1. LaRh3B2 [P6/mmm]: PBEsol cell volume per atom 13.4 A^3/atom; vs observed: volume = 13.63 Å³/atom (diffraction)
2. ordered CuSn0.5Ge0.5O3 [R3]: PBEsol0 magnetic moment 0.20 μ_B/atom
3. TaIrO4 [Pmn21]: SevenNet-0 (machine-learned potential) lowest zone-centre optic mode frequency (negative when imaginary) 53.00 cm⁻¹
4. ordered PbTi0.5Zr0.5O3 [P4/mmm]: PBE crystallographic density Dx 7.955 g/cm³, average nearest-neighbor distance 2.173 Å, lattice parameter a 5.746 Å, c 4.106 Å, average of the 6 shortest interatomic distances from the Zr site 2.083 Å